At the GW (G0W0@PBE) level, PbS in Fm-3m (on the lattice of PbSe) shows a calculated electronic band gap of 1.06 eV. Measurements on unstrained PbS (Fm-3m) find a band gap of 0.4 eV (bulk).
At the DFT (PBEsol) level, ordered Ge$_{0.5}$Si$_{0.5}$O$_2$ in P-6m2 (under 4 GPa pressure) shows an effective mass of electrons of 0.53 m0.
At the PBE+D3(BJ) level, InGa3Se4 in P3m1 (on the lattice of InGa3S4) shows a mean nearest-neighbour (NN) spacing of 2.460 Å and a mean bond length between the Se site and its 3 nearest neighbours of 2.468 Å.
At the SevenNet-0 (machine-learned potential) level, Ba$_6$ZrSnO$_2$ in P4/mmm shows a formation energy from the elements of -1.06 eV/atom.
At the MACE-MPA-0 (machine-learned potential) level, CdSnMgO$_3$ in Pmm2 shows a V/N of 17.7 Å3/atom.
At the r2SCAN meta-GGA level, manganese diboride (MnB$_2$) in P6/mmm (remark: not the ground state) shows a net magnetic moment μ of 0.97 μB per atom. Experiment gives MnB2 (P6/mmm) a saturation moment per atom of 0.0833 μB (AlB2 type, bulk magnetic measurements).
At the PBE+D3(BJ) level, CuInF4 in C2/m shows a V/N of 14.4 Å3/atom.
According to DFT (PBE), hafnium nitride (HfN) in P6$_3$/mmc (remark: doubtful) has a mean Fermi speed of 4.945 10⁵ m/s.
According to r2SCAN meta-GGA, Ti$_2$NbCo$_8$Cu in Pmm2 ((001) in-plane biaxial strain of -1%) has a maximum distance from Co to its first-shell neighbors of 2.761 Å and a strain along the (001) plane normal of 0.985 %.
According to DFT (PBEsol), LaY$_2$LuO$_6$ in Pm (+2.25% [001]/[010] shear strain) (remark: doubtful) has a harmonic average of the effective mass of holes over crystal directions of 1.081 m0.
At the PET-OMat-S (machine-learned potential) level, silver sulfide (Ag$_2$S) in Cmcm (remark: doubtful: it relaxed to a cell whose proportions differ from the given one's by over 8%) shows a V/N of 22.8 Å3/atom. In the lab, Ag2S (P21/c) shows a volume of 17.97 Å³/atom (diffraction).
At the DFT (PBE) level, HfZr$_2$O$_6$ in Immm shows an a-axis lattice constant of 3.608 Å, a unit-cell edge length b of 5.103 Å, a c-axis lattice parameter of 10.82 Å, a D$_{calc}$ of 7.613 g/cm3 and a mean nearest-neighbour (NN) spacing of 2.202 Å.
At the optB88-vdW level, BaCaTi$_2$O$_6$ in Fm-3m ((111) in-plane biaxial strain of -0.75%) (remark: doubtful: the result may have an error that comes from the set-up or the analysis) shows a harmonic average of the effective mass of holes over crystal directions of 1.168 m0.
At the HSE06@PBE level, a sheet of Bi2S3 (+3.6% biaxial strain in its plane) shows an electron affinity (EA) of 5.53 eV.
At the EAM (force field) level, WNi$_2$Al in Fm-3m (under 12 GPa pressure) shows a V/N of 12.8 Å3/atom.
At the PET-MAD-S 1.6 (machine-learned potential) level, beta-TaNO in P21/c (+1.5% uniaxial strain along [100]) shows a strain energy of 2.556 meV per atom and a uniaxial stress (tension positive) of 5.135 GPa.
At the r2SCAN meta-GGA level, hexagonal GST in P-3m1 ([11-20] axis strained by +2%, remaining dimensions unchanged) (remark: doubtful: the gap is so narrow that the bands may be inverted) shows a harmonic average of the effective mass of holes over crystal directions of 0.045 m0.
According to DFT (PBEsol), Na2NiCl4 in I41/amd (+1.5% biaxial strain in the (001) plane) has an a-axis lattice constant of 7.887 Å, a c-axis lattice parameter of 10.25 Å, a D$_{calc}$ of 2.568 g/cm3, a mean nearest-neighbour (NN) spacing of 2.390 Å, a minimum distance from Ni to its nearest neighbors of 2.239 Å and a maximum distance from Ni to its first-shell neighbors of 2.239 Å.
At the SevenNet-l3i5 (machine-learned potential) level, ordered GaP$_{0.2}$As$_{0.8}$ in R3m ((0001) in-plane biaxial strain of -0.5%) shows a strain energy of 0.475 meV per atom and a mean in-plane stress σ$_∥$ (positive = tensile) of -0.660 GPa.
According to r2SCAN meta-GGA, Rb$_5$KCo$_2$O$_5$ in Cm has a largest single-site spin moment (m$_{max}$) of 2.470 μB.
At the DFT-LDA level, CdAl$_2$SnO$_6$ in P-3m1 ((0001) in-plane biaxial strain of +0.75%) shows a calculated electronic band gap of 0.00 eV.
According to DFT (PBE), rhombohedral antimony in R-3m has an a-axis lattice constant of 4.379 Å, a c-axis lattice parameter of 11.47 Å, a D$_{calc}$ of 6.365 g/cm3, a mean nearest-neighbour (NN) spacing of 2.954 Å and a shortest interatomic distance involving Sb of 2.954 Å. When it is measured, a = 4.307, c = 11.273 Å (trigonal) and the density is 6684 kg/m³, or 6.684 g/cm³ (α, 293 K).
At the optB88-vdW level, Ag3Sb in Pmm2 shows a density of states N(E) averaged over approximately E$_F$ ± 0.2 eV of 0.309 states/eV per atom and a mean Fermi speed of 8.988 10⁵ m/s.
At the DFT (PBEsol) level, NbV$_3$Si$_3$Ge in Pm shows a V/N of 13.9 Å3/atom.